DFT results

Q: What does DFT-PBEsol give for Na3ScF6 [P21/c, No. 14] (-2% (001) biaxial strain)?
A: The mean atomic volume is 12.8 Å³ per atom.
Experimentally, unstrained Na3ScF6 (P21/c) has a volume of 13.20 Å³/atom (diffraction).

Q: What does BLYP give for CaMn2Sb2 [P-3m1, No. 164] (-1.6% (0001) biaxial strain)?
A: The mean atomic volume is 26.8 Å³ per atom.